First-principles data

Formula & Space group & Case & Theory & Volume [Å³ per atom] & experiment \\
\hline
NbTaAl6 & C2/m, No. 12 & (001) in-plane biaxial strain of -2% & PET-OMat-S (machine-learned potential) & 15.6 & - \\
AuGa2 & P-3m1, No. 164 & - & DFT-PBEsol & 17.3 & AuGa2 (Fm-3m): volume 18.57 Å³/atom (diffraction) \\
SnZnO2 & Cm, No. 8 & - & PBE+D3(BJ) & 16.3 & - \\
In2AlAs3 & P3m1, No. 156 & - & MACE-MPA-0 (machine-learned potential) & 27.4 & - \\
RuPdZnPb & P4mm, No. 99 & (001) in-plane biaxial strain of +1.6% & DFT-PBE & 17.4 & - \\
Na3GdBr6 & R3, No. 146 & +1.5% axial strain in the [0001] direction & PET-OMat-S (machine-learned potential) & 32.7 & - \\
WMo3Te8 & Pmm2, No. 25 & (010) in-plane biaxial strain of +2% & rVV10 & 27.4 & - \\
Fe2PtNi & Cmmm & -1% uniaxial strain along [001] & DFT-PBE & 12.7 & - \\
PtV2P2Br2 & C2/m, No. 12 & +1% axial strain in the [100] direction & DFT-PBE & 19.1 & - \\
Hf2SSeTe2 & P3m1, No. 156 & P3m1-type order, 30% pairs of dissimilar atoms & PBE+D3(BJ) & 25.7 & - \\
Ba2ZrSnO6 & P4/mmm, No. 123 & (001) in-plane biaxial strain of -0.5% & PET-OMat-S+D3(BJ) (machine-learned potential) & 14.6 & - \\
Sn2SSe & R-3m & -0.5% biaxial strain in the (11-20) plane & LAK & 27.6 & - \\
Cu2FeMo2O8 & P-1, No. 2 & - & PBE+U & 11.5 & - \\
simple cubic Bi & Pm-3m, No. 221 & - & DFT-PBE & 35.0 & Bi (R-3m): volume 35.39 Å³/atom (diffraction) \\
SnGeTe2 & Pmn2_1, No. 31 & (010) in-plane biaxial strain of +1.6% & optB88-vdW & 33.4 & - \\
ZrTaNb2N4 & R-3m, No. 166 & - & DFT-PBEsol & 10.8 & - \\